Computed values

Sc2HfN3 (Immm) | r2SCAN meta-GGA | density ρ: 7.53 g/cc | energy above the lowest-energy combination of other phases: -3 meV per atom | cohesive energy: 6.96 eV per atom | electronic DOS g(EF): 0.18 per eV per atom
TlBiTe2 (R-3m), temperature: 300 | Boltzmann equation in PET-MAD, on a structure that the potential relaxed and DFT didn't | coherence fraction κC/κL at room temperature (MLIP, BTE): 14.44 % | relative contribution of four-phonon processes to the scattering of heat-carrying modes at room temperature, from the Boltzmann transport equation with a machine-learned potential: 18.3 % | mean free path above which phonons carry half of the heat at room temperature (Boltzmann transport, machine-learned potential): 7.8 nm | lattice contribution to the a-axis thermal conductivity at room temperature (MLFF + BTE): 1.03 W/mK | κL along b at room temperature (BTE, MLIP): 1.03 W/mK | κL along c at room temperature (MLIP-BTE): 0.89 W/mK
Ti2Nb7Ag3Cd4 (P4/mmm), spin-orbit: if heavy | r2SCAN meta-GGA | Allen-Dynes logarithmic average frequency ωln (r2SCAN, any SOC correction included): 13.1 meV | clean-limit London penetration depth (r2SCAN, with any spin-orbit correction): 68 nm | clean-limit coherence length: 20 nm | relative spread of the superconducting gap over the Fermi surface (r2SCAN, with any SOC correction): 73 % | r2SCAN λ⟨ω²⟩ with spin-orbit correction where applied: 312 meV²
BeBPS (R3m) | HSE06 hybrid DFT | calculated minimum direct band gap: 3.98 eV | density ρ: 2.66 g/cc | energy above the lowest-energy combination of other phases: 168 meV per atom
Be12SiB6 (Cm, #8) | DFT (PBEsol) | net magnetic moment μ: 0.0 μ_B/atom
LiIn3AlSnSb3 (Cm) | r2SCAN with the gap of HSE06, with independent particles | thin-film extinction coefficient (k) at λ = 365 nm: 2.62 | index of refraction of the film at 365 nm: 3.83
Ba2Ti3Nb5O12 (P4mm, #99) | G₀W₀@r2SCAN | band narrowing at EF from r2SCAN to G0W0: -8 % | r2SCAN+G0W0 occupied QP bandwidth: 9.09 eV | quasiparticle residue ZF at the Fermi surface in G₀W₀ starting from r2SCAN: 0.64
Pd2InSn (Fm-3m), (111) surface | r2SCAN meta-GGA | work function φ: 4.6 eV
YAg6Zn6 (Immm, #71) | r2SCAN meta-GGA | net magnetic moment μ: 0.0 μ_B/atom
Ca2AsF3 (P2221, #17) | r2SCAN meta-GGA | net magnetic moment μ: 0.0 μ_B/atom
In2O2F (Ibca, #73) | r2SCAN+rVV10 | enthalpy of formation: -1.8 eV per atom
copper manganese arsenide (Pnma, #62), double counting: fixed, bands: r2scan, kelvin: 600 | r2SCAN+DMFT at 600 K with a fixed double counting, paramagnetic, with an assumed rate for phonons | DMFT resistivity at 600 K: 434 μΩ·cm | DMFT thermopower in the paramagnetic state at 600 K: -14 μV/K
KPbBi (Pnma, #62), (001) slab | r2SCAN+rVV10 | surface energy σ: 0.2 J/m²
ZnAlNOF6 (Pnma, #62) | HSE06+D3 | net magnetic moment μ: 0.0 μ_B/atom
K4Ca(CN2)3 (R-3m, #166), temperature: 300 | HSE06 hybrid DFT | κL along the highest-κL direction (BTE, HSE06, 300 K): 1.17 W/mK | mean phonon thermal conductivity κph at room temperature for isotopically pure material (Boltzmann transport, HSE06): 1.17 W/mK | four-phonon scattering rate normalized to the total rate for heat-carrying phonons at room temperature (BTE at the HSE06 level): 34.0 % | κ-weighted median phonon MFP (HSE06, BTE, 300 K): 3.1 nm | aa component of the lattice thermal conductivity tensor at room temperature (phonon Boltzmann equation, DFT-HSE06): 1.16 W/mK | lattice thermal conductivity along the b axis at room temperature from the Boltzmann transport equation with HSE06: 1.16 W/mK
ZnSc8Hf6N15 (C2/m), wavelength: 633, thickness: 10 | PBEsol, for the best-conducting or the mean polarisation | energy of the first plasmon for the polarisation of highest conductivity or averaged over polarisations: 1.90 eV
KWO3 (Pm-3m, #221) | r2SCAN meta-GGA | atomic volume: 12 A^3/atom
CsTlCdTe3 (Cc), temperature: 300 | Boltzmann equation in r2SCAN+rVV10 | mean phonon Γ/ω (r2SCAN+vdW, 300 K): 13.0 %
InPb2Bi (I4/mmm, #139) | r2SCAN meta-GGA | atomic volume: 31 A^3/atom
lanthanum oxytelluride (I4/mmm, #139) | an optimally tuned hybrid (PBE-based) | tuned short-range Hartree–Fock exchange fraction: 31.9 % | spatial spread of the Wannier orbital on which the hybrid functional is tuned: 3.45 Å²
Gd7Mo7O30 (R-3, #148) | r2SCAN+U | rigidity modulus: 60 GPa | Young's modulus: 158 GPa
Li5Pd4Pt (R-3m, #166), spin-orbit: if heavy | the bands' velocities (r2SCAN, with PBEsol's spin-orbit correction) | r²SCAN intraband plasma frequency with spin-orbit coupling correction, if any: 6.07 eV
Cu3HgZn2GaSiTe8 (P-4, #81), temperature: 300 | r2SCAN meta-GGA | lattice thermal conductivity along the c axis at room temperature (BTE, r2SCAN): 2.63 W/mK
HfCo7 (P4/mmm, #123) | r2SCAN meta-GGA | maximum on-site magnetic moment: 2.06 μB | magnetization: 1.29 T | absolute spin polarisation at the Fermi level: 80 % | E(lowest non-FM order) − E(FM): 38 meV per magnetic atom [experiment: HfCo7 (orthorhombic): saturation magnetisation = 1.08 T]
Mg5ZrTa2N8 (P-1, #2) | r2SCAN meta-GGA | energy above the lowest-energy combination of other phases: 10 meV per atom
LiInSb2 (Pca21, #29) | r2SCAN+rVV10 | enthalpy of formation: -0.3 eV per atom
Ag6TlSe (Cmcm, #63) | r2SCAN meta-GGA | room-temperature resistivity: 14 μΩ·cm
PdPt3Th2Se8 (P-1, #2) | r2SCAN+rVV10 | rigidity modulus: 18 GPa | Young's modulus: 49 GPa
SrLaCeN3 (P3m1, #156) | r2SCAN meta-GGA | enthalpy of formation: -1.4 eV per atom
Bi2MoO6 (Pca21, #29) | DFT (PBEsol) | atomic volume: 14 A^3/atom [experiment: volume = 13.62 Å³/atom (diffraction)]
ZrSnTe3 (Fddd, #70), (111) slab | r2SCAN meta-GGA | surface energy σ: 0.2 J/m²
Rb2HTeI (R3m, #160) | r2SCAN+rVV10 | atomic volume: 40 A^3/atom